First-principles data

formula	space group	system	measured	functional	remark	result
Ag2InSn	P4/mmm	-	-	LAK	-	mean density of states in a window of roughly ±0.2 eV centred on EF 0.301 states/eV per atom; mean magnitude of the group velocity on the Fermi surface 12.16 10⁵ m/s
alpha-quartz germanium dioxide	-	-	band gap = 6.6 eV (hexagonal, quartz type)	HSE06@PBE	-	calculated smallest valence-to-conduction band gap at the same k-point 5.354 eV
PbCdTe2	C2/m, #12	-0.5% isotropic strain within the (001) plane	-	DFT-PBEsol	-	strain energy per atom 0.408 meV/atom; mean biaxial stress (tension positive) -0.384 GPa
AgLiH2O2	Pm	at 16 GPa	-	DFT-PBEsol	-	a-axis length 3.223 Å; unit-cell parameter b 3.207 Å; c 4.814 Å; ρ_calc 5.214 g/cm^3; mean nearest-neighbour (NN) spacing 1.341 Å; smallest first-neighbour distance of lithium 1.874 Å
PtPb4	Ccce, #68	-	PtPb4 (P4/nbm): band gap = 0 eV (a metal, no gap)	DFT-PBE	-	calculated VBM–CBM gap 0.0 eV
cubic BaTiO3	Pm-3m	-2.4% uniaxial strain along [111]	-	PET-OMAD-S (machine-learned potential)	-	strain energy per atom 6.985 meV/atom; stress along the uniaxial loading direction (positive for tension) -7.508 GPa
Pb2ZrNbO6	P4/mmm, #123	+3% [001] uniaxial strain	-	DFT-PBEsol	-	average transverse strain -0.684 %
manganese metavanadate (MnV2O6)	C2/m, #12	-	-	DFT (LDA)	-	calculated VBM–CBM gap 0.0 eV
LuAg2	I4/mmm, #139	-	a = 3.628, c = 9.113 Å (MoSi2 type)	DFT-PBE	-	a-axis length 3.676 Å; c 9.193 Å; ρ_calc 10.45 g/cm^3; mean nearest-neighbour (NN) spacing 3.007 Å
TiMoN	C2, #5	-	-	DFT-PBEsol	-	ρ_calc 7.405 g/cm^3; mean nearest-neighbour (NN) spacing 2.043 Å; a-axis length 8.055 Å; unit-cell parameter b 5.930 Å; c 5.928 Å; conventional unit-cell parameter β 90.61 °
RuO2	I41/amd	-	RuO2 (tetragonal, P42/mnm): density = 6970 kg/m³ (298 K)	DFT-PBEsol	-	ρ_calc 6.248 g/cm^3; mean nearest-neighbour (NN) spacing 1.958 Å; a-axis length 3.803 Å; c 9.782 Å; average distance from the Ru site to its 6 nearest neighbors 1.965 Å
Cs5Ag3	P3m1	-	-	DFT-PBE	-	volume 69 Å³/atom
Be4Se3S	P-43m	-	-	DFT (LDA)	doubtful	softest optical mode frequency at q = 0 (negative if unstable) 141.6 cm⁻¹
rock-salt CsH	Fm-3m	-	volume = 32.40 Å³/atom (diffraction)	PET-OMAD-S (machine-learned potential)	-	volume 31 Å³/atom
Ta2O5	Cmmm	-2% uniaxial strain along [010]	unstrained Ta2O5 (Pmmm): volume = 12.73 Å³/atom (diffraction)	DFT (LDA)	-	volume 13 Å³/atom
Sr2HfTaO6	C2/m, #12	-	-	DFT-PBEsol	-	calculated VBM–CBM gap 0.0 eV